Calculated properties

Al₂PdIr₂FeTi₂ (space group P4̄m2), ε_biax = -2% in the (001) plane
functional: PBEsol
atomic volume: 13.6 Å³/atom

AgKF₂ (space group P6₃/mmc), ε_biax = +1.5% in the (112̄0) plane
functional: PBEsol
atomic volume: 16.4 Å³/atom

ordered PtSi₀.₇₅Ge₀.₂₅ (space group Pm), -2% [001] uniaxial strain
functional: PBEsol
atomic volume: 15.1 Å³/atom

Ni2B (space group I4/mcm), +1.2% uniaxial strain along [001]
functional: PBEsol
atomic volume: 8.5 Å³/atom
experiment: unstrained Ni2B (I4/mcm): volume = 8.82 Å³/atom (diffraction)

Lu₂Se₃ (space group R3̄c)
functional: PET-MAD-S 1.6 (machine-learned potential)
atomic volume: 27.1 Å³/atom

BeMg₂S₃ (space group Cc)
functional: HSE06
atomic volume: 19.5 Å³/atom

ordered Nb₂CSe₀.₅S₀.₅Te (space group Cm), ε_biax = +1.5% in the (100) plane
functional: HSE06+D3(BJ)
atomic volume: 17.1 Å³/atom

AgLa₂Si (space group Pmmm)
functional: MS-B86bl
atomic volume: 26.3 Å³/atom